Q: What does r2SCAN+D3(BJ)-ATM give for neutral hydrogen at an interstitial site (H_i) in tetragonal ordered Hf0.6Ti0.4N [I4/mmm] (50-atom cell)?
A: The density of states within about 0.4 eV of the Fermi level is 0.379 states/eV per atom.

Q: What does r2SCAN meta-GGA give for a (100) slab of tetragonal ytterbium nickel germanide (YbNi2Ge2) [I4/mmm] (6.0 Å film)?
A: The surface energy is 1.50 J/m².

Q: What does r2SCAN meta-GGA give for a neutral scandium vacancy (V_Sc) in tetragonal intermetallic Sc2CuGa2 [P4/mbm] (30-atom cell, from the pure elements)?
A: The defect formation energy is 3.27 eV.

Task: estimate the DFT-LDA result for orthorhombic Cd2ZnSeTe2 (100) [Cmc21] (13.2 Å film).
Answer: electron affinity 4.24 eV

Q: What does DFT (PBEsol) give for Mn5Te6 [R-3]?
A: The bulk modulus is 40 GPa.

Q: What does mBJ give for sulfur replacing tellurium (S_Te) in cubic ZnTe (zinc telluride) [F-43m] (6.25% S)?
A: The computed widest gap near the Fermi level is 2.314 eV and the computed gap between filled and empty levels is 2.314 eV.
Measurements on undoped ZnTe (F-43m) find a band gap of 2.39 eV (2 K).

Q: What does rVV10 give for monoclinic Sn2GeZnO4 [Pm]?
A: The mean electron mass is 0.42 electron masses.

Q: What does DFT (PBEsol) give for phosphorus replacing tellurium (P_Te) (site 2 of 7) in triclinic ordered Sn0.375Ge0.625Se0.125Te0.875 [P1] (1 in 14) (remark: doubtful)?
A: The substitution energy is 0.45 eV.